Within AM05, RbScO2 [I-42d] is found to have a calculated band gap of 3.7 eV.
Within M06-SX, trigonal Ag1 F6 Na1 Pt1 [#149] is found to have a calculated band gap of 4.5 eV.
rhombohedral Cl6 Ge1 K2 Zn1 [#146] was studied in HSE (remark: doubtful: two programs disagree under PBEsol), where its calculated band gap equals 4.9 eV.
rhombohedral Cd1 Mg1 Se3 Zn1 [#160] (fixed MgCdZnS3 cell) was studied in HSE, where its calculated band gap equals 2.5 eV.
Within r²SCAN, rhombohedral In3 Sr1 [#166] is found to have a calculated band gap of 0.0 eV.
tetragonal Ag1 Cu2 Pd3 [#123] was studied in HSE, where its calculated band gap equals 0.0 eV.
trigonal Cd1 Se3 Te1 Zn3 [#156] (uniaxially strained by +1.5% along [11-20]) was studied in B1WC, where its calculated band gap equals 0.6 eV.
Within revTPSS, ZrPtS2Se2 [Pm] is found to have a calculated band gap of 0.6 eV.
tetragonal Ge1 N2 Zn1 [#122] was studied in HSE, where its calculated band gap equals 3.0 eV. In experiments on Ge1 N2 Zn1 (Pna21), the band gap is 3.42 eV (powder).
monoclinic Bi2 La5 Lu1 O6 [#8] was studied in r²SCAN, where its calculated band gap equals 0.6 eV.
Within GGA-PBEsol, tetragonal Au1 C2 Rb1 [#123] is found to have a calculated band gap of 2.0 eV.
Within HSE, tetragonal Cd1 Ge2 P4 Sn1 [#82] (fixed CdZnGe2P4 cell) is found to have a calculated band gap of 0.0 eV.